We ran SG4 on a neutral O vacancy (next to 2 Cd and 4 Mg) in MgCdO2 (Pmmn) (32-atom cell) and found that its computed largest E_g near the Fermi energy is 1.101 eV and its computed energy separation between the highest filled and lowest empty states is 1.101 eV.

We ran hybrid DFT (HSE06) on monoclinic Zn2GeSi2O8 (C2/m) and found that its computed largest E_g near the Fermi energy is 4.776 eV and its computed energy separation between the highest filled and lowest empty states is 4.776 eV.

When a Mg_Be center (next to 4 Te) in orthorhombic Be2Hg2STe3 (Pmm2) (1 in 8) is calculated with hybrid DFT (HSE06), the computed largest E_g near the Fermi energy is 0.994 eV and the computed energy separation between the highest filled and lowest empty states is 0.994 eV.

We ran B3LYP on a Cd_Hg center in tetragonal AgHg2GaTe4 (I-42m) (1 in 8) and found that its computed largest E_g near the Fermi energy is 0.802 eV and its computed energy separation between the highest filled and lowest empty states is 0.802 eV.

When undoped MgCu2SiS4 (Pmn21) is measured, the band gap is 3.2 eV (powder, UV/Vis/NIR diffuse reflectance). When a Ga_Cu center in wurtz-stannite MgCu2SiS4 (1 in 8) is calculated with r2SCANh, the computed largest E_g near the Fermi energy is 2.375 eV and the computed energy separation between the highest filled and lowest empty states is 2.375 eV.

As measured, undoped ZnGeAs2 (I-42d) has a band gap of 1.16 eV (thermal gap, extrapolated to 0 K, conductivity). When a Se_Zn center in chalcopyrite zinc germanium diarsenide (1 in 16) is calculated with hybrid DFT (HSE06), the computed largest E_g near the Fermi energy is 0.936 eV and the computed energy separation between the highest filled and lowest empty states is 0.936 eV.

When a Si_P center in rhombohedral Fr4ZnP2 (R-3m) (1 in 8) is calculated with DD-r2SCANH (remark: doubtful), the computed largest E_g near the Fermi energy is 1.094 eV and the computed energy separation between the highest filled and lowest empty states is 1.094 eV.

We ran HISS+SOC on InGa6Sb7 (P1) (remark: doubtful: the cell isn't fully relaxed) and found that its computed largest E_g near the Fermi energy is 0.944 eV and its computed energy separation between the highest filled and lowest empty states is 0.944 eV.

When a neutral Zn_Cd center (site 3 of 6) in trigonal Cd6Zn2SSe7 (P3m1) (48-atom cell) is calculated with hybrid DFT (HSE06), the computed largest E_g near the Fermi energy is 1.599 eV and the computed energy separation between the highest filled and lowest empty states is 1.599 eV.

When a Sn_Sb center in monoclinic Zn2Si2As3Sb (C2) (1 in 4) is calculated with hybrid DFT (HSE06) (remark: doubtful: the moment doesn't fit the electron count, so bands are partly filled on this k-mesh), the computed largest E_g near the Fermi energy is 0.776 eV, the computed energy separation between the highest filled and lowest empty states is 0.000 eV, the net μ_spin per cell is 0.502 Bohr magnetons and the largest single-site spin moment (m_max) is 0.150 Bohr magnetons.

In experiments on Ba2LaRuO6 (P-1), the ordered moment is 1.96 μB (powder, for Ru, neutron diffraction). We ran hybrid DFT (HSE06) on triclinic Ba2LaRuO6 (P-1) (remark: not the ground state) and found that its computed largest E_g near the Fermi energy is 2.231 eV, its computed energy separation between the highest filled and lowest empty states is 2.231 eV and its largest single-site spin moment (m_max) is 1.903 Bohr magnetons.

We ran GW (G₀W₀@r2SCAN) on rhombohedral Zn3InAlSe6 (R3) and found that its computed largest E_g near the Fermi energy is 2.587 eV and its computed energy separation between the highest filled and lowest empty states is 2.587 eV.

We ran HSE06+D3(BJ) on a neutral In-on-Ga antisite (site 1 of 3) in In3Ga3S2Se4 (P3m1) (36-atom cell) and found that its computed largest E_g near the Fermi energy is 0.910 eV and its computed energy separation between the highest filled and lowest empty states is 0.910 eV.

Experiment gives undoped WO3 (P21/c) a band gap of 2.7 eV. We ran DFT (PBEsol) on a Te_W center in tetragonal tungstia (WO3) (P-421m) (1 in 8) (remark: doubtful: the cell isn't fully relaxed) and found that its computed largest E_g near the Fermi energy is 1.506 eV and its computed energy separation between the highest filled and lowest empty states is 1.506 eV.

In experiments on WS1.4Se0.6 (alloy, P63/mmc), the optical gap is 1.81 eV (1 layer, micro-photoluminescence peak). We ran optB88-vdW on a Te_Se center (site 3 of 3) in monoclinic W5S7Se3 (Cm) (1 in 9) and found that its computed largest E_g near the Fermi energy is 1.000 eV and its computed energy separation between the highest filled and lowest empty states is 1.000 eV.

When undoped YCuO2 (phase not stated) is measured, the optical gap is 3.5 eV. When a Ta_Y center in 3R delafossite YCuO2 (1 in 7) is calculated with DFT (PBEsol), the computed largest E_g near the Fermi energy is 2.279 eV and the computed energy separation between the highest filled and lowest empty states is 0.000 eV.

We ran mBJ on a neutral Ge_Si center (next to 1 Ge and 3 Si) in orthorhombic GeSi3 (Pmm2) (32-atom cell) and found that its computed largest E_g near the Fermi energy is 0.863 eV and its computed energy separation between the highest filled and lowest empty states is 0.863 eV.

When a neutral V_Se center (next to 1 In and 2 Sb) in a sheet of InSbSe3 (20-atom cell) is calculated with DFT (r2SCAN), the computed largest E_g near the Fermi energy is 0.332 eV and the computed energy separation between the highest filled and lowest empty states is 0.290 eV.

When Ti substituting for Ge in GeAs2Te4 (R-3m) (1 in 4) is calculated with hybrid DFT (HSE06) (remark: doubtful: the moment doesn't fit the electron count, so bands are partly filled on this k-mesh), the computed largest E_g near the Fermi energy is 0.549 eV, the computed energy separation between the highest filled and lowest empty states is 0.000 eV, the net μ_spin per cell is 1 Bohr magnetons and the largest single-site spin moment (m_max) is 0.959 Bohr magnetons.

We ran hybrid DFT (HSE06) on a neutral Ba vacancy (next to 3 S and 3 Se) in Ba4SSe3 (R-3m) (32-atom cell) and found that its computed largest E_g near the Fermi energy is 2.728 eV, its computed energy separation between the highest filled and lowest empty states is 0.000 eV, its net μ_spin per cell is 2 Bohr magnetons and its largest single-site spin moment (m_max) is 0.355 Bohr magnetons.

When Mg substituting for Ag (5-fold site) in Ag2Cr2O7 (P-1) (1 in 8) is calculated with DD-r2SCANH (remark: doubtful), the computed largest E_g near the Fermi energy is 1.709 eV.

Measurements on Tl2Au4S3 (phase not stated) find a band gap of 1.63 eV (direct). We ran hybrid DFT (HSE06) on orthorhombic Tl2Au4S3 (Pmmn) and found that its computed largest E_g near the Fermi energy is 1.747 eV and its computed energy separation between the highest filled and lowest empty states is 1.747 eV.

When a neutral O_i center in monoclinic Ga5AlN3Sb3 (Cm) (36-atom cell) is calculated with HSE12 (remark: doubtful: the k-mesh, or the interpolation on it, may be too coarse), the computed largest E_g near the Fermi energy is 1.023 eV and the computed energy separation between the highest filled and lowest empty states is 1.023 eV.

When an In_Cd center in rhombohedral CdCr2SnO6 (R3) (1 in 4) is calculated with DSH (remark: doubtful: the moment doesn't fit the electron count, so bands are partly filled on this k-mesh), the computed largest E_g near the Fermi energy is 3.511 eV, the computed energy separation between the highest filled and lowest empty states is 0.000 eV, the net μ_spin per cell is 24.75 Bohr magnetons and the largest single-site spin moment (m_max) is 3.007 Bohr magnetons.

We ran DFT (r2SCAN) on an In_Tl center (site 1 of 2) in rhombohedral NaLaTl2I6 (R3) (25% In) and found that its computed largest E_g near the Fermi energy is 2.905 eV and its computed energy separation between the highest filled and lowest empty states is 2.905 eV.

When Lu4Zr3O12 (P-1) is calculated with PBE0, the computed largest E_g near the Fermi energy is 6.647 eV and the computed energy separation between the highest filled and lowest empty states is 6.647 eV.

Measurements on undoped V2O5 (orthorhombic layered (Pmmn)) find an optical gap of 2.38 eV (optical reflectance). We ran DFT (PBEsol) on a P_O center (1-fold site) in α-divanadium pentoxide (1 in 20) and found that its computed largest E_g near the Fermi energy is 1.218 eV and its computed energy separation between the highest filled and lowest empty states is 0.000 eV.

When a neutral K-on-Zr antisite in K2PbZrSe4 (P2/m) (32-atom cell) is calculated with MVS, the computed largest E_g near the Fermi energy is 1.279 eV and the computed energy separation between the highest filled and lowest empty states is 0.000 eV.

When monoclinic Y2V2O7 (C2/m) is calculated with r2SCAN0, the computed largest E_g near the Fermi energy is 2.462 eV, the computed energy separation between the highest filled and lowest empty states is 1.879 eV and the largest single-site spin moment (m_max) is 0.907 Bohr magnetons.

When a Zn_Ga center (site 3 of 5) in orthorhombic InGa5AlP7 (Imm2) (1 in 10) is calculated with DFT (r2SCAN), the computed largest E_g near the Fermi energy is 1.431 eV and the computed energy separation between the highest filled and lowest empty states is 0.000 eV.

When scheelite-type barium tungsten oxide (I41/a) is calculated with GW (G₀W₀@r2SCAN), the computed largest E_g near the Fermi energy is 7.213 eV and the computed energy separation between the highest filled and lowest empty states is 7.213 eV.

When a F_O center (site 1 of 4) in monoclinic LaLuNb2O8 (P2) (1 in 16) is calculated with hybrid DFT (HSE06) (remark: doubtful: two programs disagree under PBEsol), the computed largest E_g near the Fermi energy is 3.227 eV, the net μ_spin per cell is 1 Bohr magnetons and the largest single-site spin moment (m_max) is 0.473 Bohr magnetons.